DFT results

MnPTe3 in C2/m, -3% biaxial strain in the (001) plane by rev-vdW-DF2 → V/N 25.4 Å^3/atom
Th₂AlH₄ in I4/mcm by GGA-PBEsol → V/N 13.1 Å^3/atom
SbS₂ in C2/c by GGA-PBE → V/N 25.4 Å^3/atom
SrNbO₃ in I4/mcm by SevenNet-l3i5 (machine-learned potential) → V/N 13.6 Å^3/atom [lab value: SrNbO3 (Pnma): volume = 13.07 Å³/atom (diffraction)]
Co3Pt2Cu3 in P4mm by EAM (force field) → V/N 11.9 Å^3/atom
Zn₃Sb₂ in Pn3̄m, pressure: 4 GPa by GGA-PBEsol → V/N 22.8 Å^3/atom
InGa₂Al₂Sb₅ in R3m by PET-MAD-S 1.6 (machine-learned potential) → V/N 30.4 Å^3/atom
GdRu₆GaGe₅ in P6mm by PBE+U → V/N 16.0 Å^3/atom
MnNi₂CoB₂ in Cm by PET-OMat-S (machine-learned potential) → V/N 9.0 Å^3/atom
LaPtBi in P6̄m2, pressure: 2 GPa by r²SCAN → V/N 26.3 Å^3/atom
Mg2ZnO3 in P-3m1, +3% uniaxial strain along [0001] by SevenNet-0 (machine-learned potential) → V/N 10.0 Å^3/atom
beta-tin Si in I4₁/amd, uniaxial strain ∥ [110]: -1.2% by r²SCAN → V/N 15.1 Å^3/atom [lab value: unstrained Si (Fd-3m): volume = 20.02 Å³/atom (298 K, diffraction)]
FeNbSe₄ in P2/m by rev-vdW-DF2 → V/N 20.3 Å^3/atom
Pb₂TiSnO₆ in Pmm2 by optB88-vdW → V/N 13.9 Å^3/atom
WMo₂Si₆ in C222 by PET-OMAD-S (machine-learned potential) → V/N 13.2 Å^3/atom
Pb₂SSe in P4/mmm by revTPSS → V/N 28.0 Å^3/atom
In₃Ga₂P₃As₂ in Imm2, (001) biaxial strain, ε = +0.5% by SevenNet-l3i5 (machine-learned potential) → V/N 25.4 Å^3/atom
NbMoS2Se2 in R3m by PBE+D3(BJ) → V/N 18.9 Å^3/atom
CuSbF4 in Cmmm by PBE+rVV10L → V/N 15.2 Å^3/atom
MoCo₃GeSi₃ in R3, pressure: 2 GPa by GGA-PBEsol → V/N 11.9 Å^3/atom
InScS₃ in P6₃/mmc by GGA-PBEsol → V/N 22.7 Å^3/atom
Zn2TeS in Cm by DFT-LDA → V/N 22.7 Å^3/atom
TaWSe₄ in Pmmn by PBE+D3(BJ) → V/N 20.6 Å^3/atom
SrHfCu₈Ge₂ in Cmmm, (010) biaxial strain, ε = -0.8% by PET-OMAD-S (machine-learned potential) → V/N 14.4 Å^3/atom